Simulation summary

Compound, Symmetry, Method, Remark, Average volume per atom [Å³/atom], experiment
orthorhombic Ba₄HfZrO₈, Cmmm, r2SCAN meta-GGA, -, 17, -
NiPtAg4Cu10, Pm, EAM (force field), -, 14, -
orthorhombic Sr₂OTe, Cmcm, HSE06 hybrid DFT, -, 28, -
orthorhombic Zr₂PtPdAlGa, Amm2, DFT (PBEsol), -, 17, -
SrPdIn3Ga, Cm, DFT (PBEsol), -, 23, -
tetragonal MgVCo₂, P4/mmm, PET-OMat-S (machine-learned potential), -, 13, -
monoclinic HfTeSe₄, C2/m, optB88-vdW, -, 27, -
ZnAl3, P4/mmm, PET-OMat-S (machine-learned potential), -, 16, -
orthorhombic AgSn₅, Cmmm, DFT (PBEsol), doubtful: it relaxed to a cell whose proportions differ from the given one's by over 8%, 25, -
monoclinic Cu₂NiPd₄, C2/m, MACE-MPA-0 (machine-learned potential), -, 14, -
hexagonal BaGa₅, P6/mmm, MACE-MPA-0 (machine-learned potential), -, 23, -
orthorhombic FrNa₂P, Pmmn, DFT (PBEsol), -, 32, -
orthorhombic Fr₂Cs₂CuBr₃, Cmmm, HSE06 hybrid DFT, -, 52, -
orthorhombic In₄AlP₂Sb₃, Imm2, DFT (PBEsol), doubtful: it relaxed to a cell whose proportions differ from the given one's by over 8%, 30, -
tetragonal AgSn, I4/m, r2SCAN meta-GGA, -, 23, -
NiPbF6, R-3, r2SCAN meta-GGA, -, 13, volume 13.71 Å³/atom (diffraction)